{"formula": "hexagonal InGaSe2", "sg": "P-6m2, No. 187", "xc": "optB88-vdW", "formation energy from the elements [eV per atom]": -0.5}
{"formula": "β-silicon nitride", "sg": "P63/m, No. 176", "case": "at 4 GPa", "xc": "PBEsol", "remark": "without LO-TO splitting", "highest Γ-point phonon frequency [cm⁻¹]": 1060, "lab value": "Si3N4 (P63/m) at ambient pressure: highest zone-centre phonon 1047 cm⁻¹ (Raman)"}